{"formula": "nickelous oxide", "sg": "Fm-3m, no. 225", "xc": "RPBE", "remark": "in its own antiferromagnetic order", "magnetic moment per atom [Bohr magnetons per atom]": 0.00}
{"formula": "Ag3PO4", "sg": "P-43n", "lab value": "volume = 13.68 Å³/atom (diffraction)", "xc": "r²SCAN+rVV10", "volume per atom [Å^3/atom]": 13.4}
{"formula": "bixbyite yttrium sesquioxide", "lab value": "C44 = 74.6 GPa (single crystal, 295 K, Brillouin spectroscopy)", "xc": "revPBE", "C33 [GPa]": 201, "C44 [GPa]": 67.5, "C66 [GPa]": 67.5}
{"formula": "CuInTe2", "sg": "I-42d", "case": "on the r2SCAN+rVV10 structure", "lab value": "band gap = 0.96 eV (chalcopyrite, 300 K)", "xc": "LC-ωPBE", "calculated band gap [eV]": 5.23}
{"formula": "Pb3(B3O7)(NO3)", "sg": "Pnma", "xc": "MS2", "formation energy [eV per atom]": -1.59}
{"formula": "Ba3V4O13", "sg": "C2/c", "xc": "r²SCAN", "formation energy [eV per atom]": -2.96}
{"formula": "filled skutterudite EuRu4Sb12", "xc": "HSE06, corrected for spin-orbit coupling", "formation energy [eV per atom]": -0.44}
{"formula": "C15 LuRh2", "sg": "Fd-3m, no. 227", "lab value": "a = 7.416 Å (diffraction)", "xc": "vdW-DF3-opt2", "a [angstrom]": 7.413}
{"formula": "tungsten(IV) telluride", "sg": "Pmn2_1, no. 31", "xc": "r²SCANh", "spin moment of tungsten [μB]": 0.00}
{"formula": "filled skutterudite LaOs4Sb12", "xc": "r²SCAN", "magnetic moment per atom [Bohr magnetons per atom]": 0.00}
{"formula": "Fe3Al2Si3O12 garnet", "xc": "revPBE+D3", "remark": "D3 may have made this false", "calculated minimum direct band gap [eV]": 0.18}
{"formula": "bismuth tungsten oxide", "sg": "Pca2_1, no. 29", "case": "at the r2SCAN geometry", "xc": "G₀W₀@PBE", "calculated band gap [eV]": 3.58}
{"formula": "rock-salt EuTe", "sg": "Fm-3m", "lab value": "C11 = 93.6 GPa (single crystal, 77.6 K, ultrasonic velocities), C12 = 6.7 GPa (77.6 K)", "xc": "vdW-DF-cx", "aggregate shear modulus [GPa]": 26.3, "E (polycrystalline average) [GPa]": 64.2, "isotropic Poisson ratio ν": 0.223, "C11 [GPa]": 110, "C12 [GPa]": 2.7, "C13 [GPa]": 2.7}
{"formula": "zircon-type yttrium chromate(V)", "xc": "DFT-LDA", "C33 [GPa]": 334, "C44 [GPa]": 47.1, "C66 [GPa]": 13.8}
{"formula": "omeiite (OsAs2)", "sg": "Pnnm, no. 58", "lab value": "optical gap = 0.9 eV (298 K, approximate, diffuse reflectance)", "xc": "GGA-PBE", "calculated band gap [eV]": 0.58}
{"formula": "indium monoiodide", "sg": "Cmcm, no. 63", "case": "r2SCAN+rVV10 optimized structure", "xc": "G₀W₀@HSE06", "calculated minimum direct band gap [eV]": 2.11}
{"formula": "Zr3Al", "sg": "Pm-3m", "xc": "rev-vdW-DF2", "formation energy [eV per atom]": -0.31}
{"formula": "Ba3ZnSb2O9", "sg": "P6_3/mmc, no. 194", "xc": "HSE06+D3", "calculated minimum direct band gap [eV]": 4.51}
{"formula": "YGG (YGG)", "case": "geometry optimized at the r²SCAN-D4 level", "lab value": "refractive index = 1.93 (single crystal, at 633 nm)", "xc": "r²SCAN", "remark": "of the electrons alone, at long wavelengths", "real part of the refractive index": 1.96, "Δn": 0.000}
{"formula": "chalcopyrite cadmium germanium diarsenide", "sg": "I-42d, no. 122", "lab value": "bulk modulus = 69.9 GPa (from the measured elastic constants of Hailing et al. 1982)", "xc": "r²SCAN+rVV10, Reuss's bound at 300 K", "bulk modulus K [GPa]": 62}
{"formula": "yttrium hypocarbide electride", "sg": "R-3m, no. 166", "lab value": "a = 3.616, c = 17.965 Å", "xc": "MS2", "a [angstrom]": 3.609, "cell parameter along the c axis [angstrom]": 18.262}
{"formula": "dioptase (CuSiO3·H2O)", "xc": "revPBE", "aggregate shear modulus [GPa]": 37.1, "E (polycrystalline average) [GPa]": 96.6, "isotropic Poisson ratio ν": 0.303, "C11 [GPa]": 131, "C12 [GPa]": 59.0, "C13 [GPa]": 52.4}
{"formula": "h-terbium indate", "xc": "RPBE", "formation energy [eV per atom]": -2.39}
{"formula": "diopside (calcium magnesium disilicate)", "lab value": "refractive index = 1.66 (powder, white light), size of the birefringence = 0.029 (diopside, single crystal, natural gem material)", "xc": "GGA-PBEsol", "remark": "of the electrons alone, at long wavelengths", "real part of the refractive index": 1.75, "Δn": 0.0410}